DFT results

Experiment gives PbO2 (P42/mnm) a volume of 13.87 Å³/atom (diffraction).
Q: What does DFT (PBEsol) give for pyrite-type PbO2 (Pa-3)?
A: The V/N is 13.0 Å^3/atom.

Q: What does DFT (r2SCAN) give for CdZn2MgTe4 (Pm, #6)?
A: The V/N is 31.5 Å^3/atom.

Task: estimate the DFT (r2SCAN) result for Zr3C2 (C2/m, #12).
Answer: V/N 15.7 Å^3/atom

Task: estimate the hybrid DFT (HSE06) result for Ti2N2O (I4/mmm, #139).
Answer: V/N 13.9 Å^3/atom

Q: What does DFT (PBEsol) give for CuScSSe (P3m1, #156)?
A: The V/N is 19.2 Å^3/atom.

Q: What does hybrid DFT (HSE06) give for Ru5Ge (P2/m) (+2% uniaxial strain along [010])?
A: The V/N is 13.6 Å^3/atom.

Task: estimate the BEEF-vdW result for FeTi4 (I4/m, #87) (under biaxial strain of -0.8% in the (001) plane).
Answer: V/N 15.2 Å^3/atom

Task: estimate the DFT (r2SCAN) result for AlGa3NP3 (Pmm2, #25).
Answer: V/N 17.8 Å^3/atom